{"formula": "Ba3ZnO4", "sg": "R-3c", "xc": "r²SCAN", "K0 [GPa]": 77}
{"formula": "Zr7C6O2", "sg": "P-3m1", "xc": "r²SCAN", "theoretical band gap [eV]": 0.00}
{"formula": "Y5Hf3N8", "sg": "P4/mmm", "xc": "r²SCAN", "ρ [g/cc]": 8.51, "cohesive energy of the solid [eV per atom]": 6.80, "density of states at the Fermi level [per eV per atom]": 0.189}
{"formula": "LuBiO4", "sg": "P4/nbm", "xc": "HSE06+D3", "theoretical band gap [eV]": 2.40}
{"formula": "SrCaTiO4", "sg": "Pbcm", "xc": "HSE", "net spin moment [Bohr magnetons per atom]": 0.00}
{"formula": "K2Ta3S6", "sg": "P63/mcm", "xc": "r²SCAN", "volume [Å³ per atom]": 21.5}
{"formula": "TiNbMoN3", "sg": "R3", "xc": "r²SCAN", "K0 [GPa]": 336}
{"formula": "MnFeSb", "sg": "F-43m", "xc": "r²SCAN", "ρ [g/cc]": 7.11, "formation energy with respect to competing phases [meV/atom]": 169, "cohesive energy of the solid [eV per atom]": 3.47, "density of states at the Fermi level [per eV per atom]": 0.42}
{"formula": "ZnGaIO6", "sg": "P42nm", "case": "(110) surface plane, against: GaN", "xc": "r²SCAN+rVV10", "VBM depth below vacuum (semi-local functional) [eV]": 8.80, "E_vac − E_CBM (semilocal DFT) [eV]": 7.41}
{"formula": "LaPd5Cu2", "sg": "I4/mmm", "xc": "r²SCAN", "formation energy [eV per atom]": -0.46}
{"formula": "CaEu2Ag2", "sg": "Cmmm", "case": "(010) surface", "xc": "RPBE", "RPBE adsorption energy of N [eV]": -1.42}
{"formula": "FeSiP6", "sg": "C2/m", "case": "(10-1) surface, no spin", "xc": "r²SCAN", "E_surf [J m⁻²]": 1.06}
{"formula": "La2Pd2O5", "sg": "P42/m", "xc": "r²SCAN", "formation energy [eV per atom]": -2.40}
{"formula": "GeSi4H2Cl", "sg": "C2/m", "xc": "HSE", "theoretical band gap [eV]": 1.88}
{"formula": "Ti17O32", "sg": "Imm2", "xc": "r²SCAN", "remark": "the magnetic order is undecided", "largest atomic magnetic moment [μB]": 0.20, "magnetic polarization J [T]": 0.01, "absolute spin polarisation at the Fermi level [%]": 1}
{"formula": "HgSe", "sg": "Pm-3n", "xc": "r²SCAN+rVV10", "volume [Å³ per atom]": 36.2, "experimental value": "HgSe (F-43m): volume 28.07 Å³/atom (diffraction)"}
{"formula": "Li2CuO2", "sg": "Immm", "case": "(101) surface plane", "xc": "r²SCAN+U", "E_surf [J m⁻²]": 0.63}
{"formula": "Zr4Ti2SnTcSe16", "sg": "C2/m", "xc": "r²SCAN+rVV10", "remark": "the magnetic order is undecided", "net spin moment [Bohr magnetons per atom]": 0.12}
{"formula": "Ca2Hf7O16", "sg": "R-3", "xc": "r²SCAN", "shear modulus G [GPa]": 99, "Young's modulus [GPa]": 254}
{"formula": "NiAl2SiO6", "sg": "R3", "xc": "r²SCAN+U", "ρ [g/cc]": 4.60, "formation energy with respect to competing phases [meV/atom]": 85}
{"formula": "FeCo4Ge", "sg": "Cmme", "xc": "r²SCAN", "formation energy [eV per atom]": -0.05}
{"formula": "ZnSi2O5", "sg": "P2/c", "xc": "r²SCAN+rVV10", "net spin moment [Bohr magnetons per atom]": 0.00}
{"formula": "Cs2SnF4", "sg": "Pnma", "xc": "r²SCAN", "net spin moment [Bohr magnetons per atom]": 0.00}
{"formula": "Nb6AgBi", "sg": "Cmcm", "xc": "r²SCAN", "shear modulus G [GPa]": 26, "Young's modulus [GPa]": 73}